Zr4RuCu [Cmmm]; MACE-MPA-0 (machine-learned potential); bulk modulus B0 142 GPa
LuHfTaO6 [P42nm]; GGA-PBEsol; hole effective mass (harmonic mean over directions) 2.988 mₑ; isotropic shear modulus μ (Hill approximation) 93.76 GPa; Young's modulus (Voigt–Reuss–Hill average) 244.6 GPa; elastic stiffness constant C11 262.1 GPa; elastic stiffness constant C12 186.7 GPa
baddeleyite-type HfO2; GGA-PBEsol; bulk modulus B0 203 GPa; vs experimental value: bulk modulus 195 GPa (X-ray diffraction under pressure)
YLu3Ag2O4 [Amm2]; r²SCAN; mean bond length at the Lu site for 4-fold coordination 2.185 angstrom
Cd5HgS4Te2 [P3m1]; LDA (remark: doubtful: it includes the strain energy of another functional's geometry); formation enthalpy -0.45 eV per atom
Mg2Hg2SeTe3 [P3m1], on the lattice of Cd2Hg2SeTe3; HSE; calculated band gap 0.50 eV
BaCuSnGe2 [I4mm]; HISS; near-Fermi-level density of states (DOS, window half-width ≈ 0.4 eV) 0.216 states/eV per atom; highest Gamma-point phonon wavenumber of the calculated cell 194.1 cm-1; formation energy referenced to the I4mm phases of BaCuSn3 and BaCuGe3 26.45 meV/atom
SnSi7 [Cmm2]; GGA-PBEsol; isotropic shear modulus μ (Hill approximation) 37.45 GPa; Young's modulus (Voigt–Reuss–Hill average) 96.64 GPa; Poisson's ratio (Hill) 0.290; Vickers hardness HV from an empirical formula 5.656 GPa; longitudinal sound speed in the polycrystalline material 6.645 km s⁻¹; polycrystalline shear wave velocity 3.614 km s⁻¹
BTeF [P3m1]; rev-vdW-DF2; elastic stiffness constant C13 5.09 GPa; elastic stiffness constant C33 27.34 GPa; elastic stiffness constant C44 8.08 GPa; Poisson's ratio (Hill) 0.197
Cd3Hg3S4Se2 [P3m1]; Stillinger-Weber (force field); lowest optical phonon frequency at Γ (imaginary shown as negative) 29.95 cm-1
CaPdAg4 [F-43m]; vdW-DF2; formation enthalpy -0.27 eV per atom
Sr5CaAg4Hg2 [C2/m]; PET-OMat-S (machine-learned potential); lowest optical phonon frequency at Γ (imaginary shown as negative) 24.78 cm-1
LuScS2BrCl [Pmm2]; HSE06+D3; calculated band gap 3.30 eV
KVBr5Cl [Imm2]; vdW-DF3-opt1 (remark: doubtful: the cell and its end members may not have kept one structure); formation energy referenced to the F-43m phases of KVCl6 and KVBr6 -11.49 meV/atom
HfAu2In [P4/mmm]; HSE; calculated band gap 0.00 eV
MgGa2O4 [Cmcm]; r²SCAN; formation enthalpy -2.27 eV per atom
Mg2In3AlO8 [R-3m]; GGA-PBEsol; θD from elastic constants 508.6 K
HfFeIrIn [F-43m], (110) in-plane biaxial strain of -1.2%; HSE (remark: doubtful); calculated band gap 0.70 eV
CaLaAuCu [Amm2]; r²SCAN; volume per atom 25.5 Å^3/atom
Ag2LaAs2 [P-3m1]; GGA-PBEsol; basal-plane ρλ 15.03 10⁻¹⁶ Ω m²; ρ0λ along c 13.60 10⁻¹⁶ Ω m²; Poisson's ratio (Hill) 0.379; longitudinal sound speed in the polycrystalline material 3.828 km s⁻¹; polycrystalline shear wave velocity 1.688 km s⁻¹; θD from elastic constants 201.3 K
Ba3Ca [Fm-3m]; AM05; volume per atom 55.1 Å^3/atom
Hf2ZrSSe5 [Cm]; r2SCAN+D3(BJ); calculated band gap 0.82 eV
zinc-blende CdTe [F-43m]; B3PW91; calculated band gap 1.78 eV; vs experimental value: band gap 1.44 eV (cubic, direct)
WVTiC3 [P-6]; GGA-PBEsol; formation enthalpy -0.14 eV per atom
NaZnCl3 [R-3]; HSE; volume per atom 22.6 Å^3/atom
CdZn3SiO6 [R3m]; r2SCAN+D3(BJ); hole effective mass (harmonic mean over directions) 0.739 mₑ
CdZn5S4Se2 [P3m1], +6.75% shear strain between [0001] and [11-20]; PET-MAD-S 1.6 (machine-learned potential); strain-induced change in total energy 7.079 meV/atom; shear stress τ 1.558 GPa
NbVW [P4/nmm]; MACE-MPA-0 (machine-learned potential); lowest optical phonon frequency at Γ (imaginary shown as negative) 59.55 cm-1
La2SbSe [P4/mmm]; r²SCAN; near-Fermi-level density of states (DOS, window half-width ≈ 0.2 eV) 0.436 states/eV per atom; average vF 6.147 10⁵ m/s; Drude plasma energy ħω_p averaged over directions 3.782 eV; in-plane Drude plasma frequency 3.711 eV; Drude plasma energy ħω_p along the c axis 3.920 eV; directionally averaged resistivity–mean free path product 22.42 10⁻¹⁶ Ω m²
Zr2TiAg [P42/mmc]; r²SCAN; density 7.060 g cm⁻³; average nearest-neighbor distance 2.762 angstrom; a-axis lattice constant 5.424 angstrom; c 5.407 angstrom; average Ag-site bond length (12 nearest neighbors) 3.029 angstrom
Hf2PdSb3 [P-4m2]; LDA; near-Fermi-level density of states (DOS, window half-width ≈ 0.2 eV) 0.533 states/eV per atom
Au5In [P-62m]; MS-B86bl; volume per atom 17.6 Å^3/atom